1. MgGe2S2Se (space group Immm): LDA (remark: doubtful) conduction-band effective mass 0.17 m₀
2. hexagonal intermetallic NbAl5 (space group P6322, No. 182): MS2 (remark: doubtful: it includes the strain energy of another functional's geometry) formation energy per atom -0.2 eV per atom
3. trigonal potassium copper selenide (KCu3Se2) (space group P-3m1, No. 164): HSE06 theoretical smallest direct gap 2.722 eV
4. orthorhombic Li2PdF3Br (space group Amm2, No. 38): AM05 formation energy per atom -1.8 eV per atom
5. Ca2LaNbO6 (space group I4/m): vdW-DF (remark: doubtful: it includes the strain energy of another functional's geometry) formation energy per atom -3.2 eV per atom
6. tetragonal erbium iron silicide (ErFe2Si2) (space group I4/mmm, No. 139), +1% biaxial strain in the (001) plane: WC (remark: doubtful) density of states within about 0.2 eV of the Fermi energy 3.996 states/eV per atom
7. trigonal copper zirconium phosphide (Cu2ZrP2) (space group P-3m1, No. 164): PBEsol lowest zone-center optical phonon frequency (negative if imaginary) 110.2 1/cm
8. orthorhombic Ag2CdPbS2Se2 (space group Fmm2, No. 42): PBEsol+D3 (remark: doubtful: it includes the strain energy of another functional's geometry) formation energy per atom -0.2 eV per atom
9. orthorhombic potassium palladium selenide (K2PdSe2) (space group Immm, No. 71): LDA theoretical band gap Eg 0.7 eV
10. monoclinic CsKCd2SPo2 (space group Cm, No. 8), +3.6% biaxial strain in the (001) plane: rev-vdW-DF2 mean atomic volume 39 Å³/atom
11. orthorhombic Mg2CdSe2Te (space group Cmc21, No. 36), -1% uniaxial strain along [100]: WC mean atomic volume 29 Å³/atom
12. tetragonal Ge5S2Se3 (space group I4/mmm, No. 139): rev-vdW-DF2 mean atomic volume 22 Å³/atom
13. orthorhombic cesium potassium gold arsenide (CsKAuAs) (space group Ama2, No. 40): PBEsol (remark: without LO-TO splitting) top zone-centre optical mode 210 1/cm
14. CrB-type ScSi (space group Cmcm): HISS mean atomic volume 18 Å³/atom
15. hexagonal scandium titanium nitride (ScTiN) (space group P-6m2, No. 187): PBEsol resistivity ρ at 300 K 27 μΩ·cm
16. tetragonal Sr2ScO3H (space group I4mm, No. 107): PBEsol (remark: without LO-TO splitting) top zone-centre optical mode 1040 1/cm
17. rhombohedral strontium magnesium selenide (SrMgSe2) (space group R3m, No. 160): PBEsol Debye temperature from elastic constants 288.3 K
18. orthorhombic intermetallic Mn2Co3Al (space group Cmmm, No. 65): HSE06 density of states within about 0.2 eV of the Fermi energy 0.447 states/eV per atom, spin polarization ratio near the Fermi energy -39.40 %, highest spin magnetic moment among all atomic sites 3.929 Bohr magnetons
19. orthorhombic intermetallic ScZr4Sn (space group Cmmm, No. 65): r2SCAN density of states within about 0.2 eV of the Fermi energy 1.057 states/eV per atom
20. trigonal WSi5C6 (space group P3m1, No. 156): r2SCAN cell length a 3.088 Å, lattice parameter c 15.64 Å, ρ 5.095 g/cm3, mean NN distance 1.897 Å
21. monoclinic PtSeBr2 (space group P21/m, No. 11): rev-vdW-DF2 formation energy per atom -0.4 eV per atom
22. tetragonal cadmium zinc telluride (Cd3ZnTe4) (space group P-4m2, No. 115): r2SCAN formation energy per atom -0.6 eV per atom
23. monoclinic Sr2Mg3AsP7 (space group Cm, No. 8): PBEsol (remark: doubtful) orientationally averaged electronic relative permittivity εr,∞ 11.90, polarization-averaged long-wavelength refractive index 3.450
24. cubic titanium aluminum nitride (Ti7AlN2) (space group Fm-3m, No. 225): r2SCAN mean atomic volume 14 Å³/atom
25. hexagonal InFeO3 (space group P63/mmc, No. 194), at 3 GPa: LDA (remark: not the ground state; doubtful) mean atomic volume 11 Å³/atom; vs measured: InFeO3 (P63/mmc) at ambient pressure: volume 11.67 Å³/atom (296 K, diffraction)
26. monoclinic Ag2Sb2O7 (space group C2/m, No. 12): MACE-MPA-0 (machine-learned potential) (remark: doubtful: it relaxed to a cell whose proportions differ from the given one's by over 8%) formation energy per atom -0.9 eV per atom
27. LaCoNiAs2 (space group I-4m2), -3% uniaxial strain along [001], other dimensions held: PBEsol theoretical band gap Eg 0.0 eV
28. BaSeI (space group Immm): r2SCAN (remark: without LO-TO splitting) top zone-centre optical mode 279 1/cm
29. tetragonal Cs3RbN6Br2 (space group P4, No. 75), on the lattice of Cs3RbN6I2: HSE06 theoretical smallest direct gap 4.964 eV
30. trigonal intermetallic RbLi5Bi2 (space group P3m1, No. 156): optB88-vdW formation energy per atom -0.5 eV per atom
31. Mg3Zn2O5 (space group C2/m), +1.5% biaxial strain in the (010) plane, other dimensions held: HSE06 lowest zone-center optical phonon frequency (negative if imaginary) 131.5 1/cm
32. NbTa2Mo (space group F-43m): PBEsol resistivity ρ at 300 K 10 μΩ·cm